{"formula": "luzonite AlGa3As4", "sg": "P-43m", "xc": "PBE", "computed minimum direct band gap [eV]": 0.739, "expt.": "Ga0.75Al0.25As (alloy, F-43m): band gap 1.81 eV (film, 300 K, direct, reflectivity)"}
{"formula": "stannite Cu2CdSnSe4", "sg": "I-42m", "xc": "SevenNet-l3i5 (machine-learned potential)", "mean atomic volume [A^3/atom]": 25.4, "expt.": "volume 24.26 Å³/atom (diffraction)"}
{"formula": "K2RbScCl6", "sg": "Fm-3m", "xc": "LAK", "formation energy per atom [eV per atom]": -2.33}
{"formula": "FeNi2ZnAl2", "sg": "Pm", "xc": "PET-OMat-S (machine-learned potential)", "formation energy per atom [eV per atom]": -0.40}